Compound & Symmetry & Case & Functional & Result & observed \\
\hline
4H-germanium & - & uniaxial [0001] strain of +2% & SOGGA & average volume per atom 22.8 Å³/atom & unstrained Ge (Fd-3m): volume = 22.63 Å³/atom (298 K, diffraction) \\
wurtzite zinc telluride & - & uniaxial [11$\bar{2}$0] strain of +2% & r²SCAN & average volume per atom 28.8 Å³/atom & unstrained ZnTe (P63mc): volume = 27.59 Å³/atom (diffraction) \\
Al$_{7}$Ti$_{2}$ & Fmmm & - & BEEF-vdW & mean density of states in a window of roughly ±0.2 eV centred on E$_{F}$ 0.532 states/eV per atom & - \\
Sn$_{2}$TeSe$_{6}$ & P$\bar{3}$1m & - & rev-vdW-DF2 & ΔE$_{f}$ -0.23 eV/atom & - \\